Q: What does DFT (PBEsol) give for Ac2NOCl in P3m1?
A: The cell volume per atom is 22.6 Å^3/atom.

Q: What does DFT (r2SCAN) give for InGa2AlAs4 in I-4?
A: The cell volume per atom is 24.1 Å^3/atom.

Task: estimate the DFT (r2SCAN) result for ZnSn in C2/m.
Answer: cell volume per atom 21.7 Å^3/atom

Q: What does SevenNet-0 (machine-learned potential) give for Sc3O in P63/mcm?
A: The cell volume per atom is 17.7 Å^3/atom.

Q: What does DFT (r2SCAN) give for Cs2Al2As2S in C2/m?
A: The cell volume per atom is 29.6 Å^3/atom.

Q: What does hybrid DFT (HSE06) give for calcium hafnate (CaHfO3) in Imma?
A: The cell volume per atom is 12.8 Å^3/atom.

Task: estimate the DFT (r2SCAN) result for LaBiTiAlO6 in R3.
Answer: cell volume per atom 11.7 Å^3/atom

Task: estimate the SOGGA11 result for hexagonal lutetium oxide.
Answer: cell volume per atom 13.2 Å^3/atom
As measured, Lu2O3 (I213) has a volume of 14.02 Å³/atom (diffraction).

Task: estimate the PET-OMAD-S (machine-learned potential) result for TiCu2Al in P4/mmm.
Answer: cell volume per atom 13.5 Å^3/atom
Experimentally, TiCu2Al (Fm-3m) has a volume of 13.66 Å³/atom (diffraction).

Task: estimate the DFT (PBEsol) result for BiTeS in C2/m (+3.6% uniaxial strain along [010]).
Answer: cell volume per atom 30.5 Å^3/atom

Q: What does MEAM (force field) give for Mn3FeNi2 in P4/mmm?
A: The cell volume per atom is 11.8 Å^3/atom.

Q: What does DFT (LDA) give for Zr2Si in P63/mmc?
A: The cell volume per atom is 17.9 Å^3/atom.
Experiment gives Zr2Si (I4/mcm) a volume of 19.29 Å³/atom (diffraction).

Task: estimate the DFT (LDA) result for PbZnSSe in P63mc.
Answer: cell volume per atom 26.4 Å^3/atom

Task: estimate the DFT (PBEsol) result for In3GaP3As in Cm (biaxial ε_∥ = -2.4%, (001) plane).
Answer: cell volume per atom 24.0 Å^3/atom

Task: estimate the PET-OMAD-S (machine-learned potential) result for Al3As2Sb in I-4m2 (at 2 GPa).
Answer: cell volume per atom 24.1 Å^3/atom

Q: What does SCC-DFTB (tight binding) give for lonsdaleite silicon (biaxial ε_∥ = -1%, (11-20) plane)?
A: The cell volume per atom is 20.1 Å^3/atom.
As measured, unstrained Si (Fd-3m) has a volume of 20.02 Å³/atom (298 K, diffraction).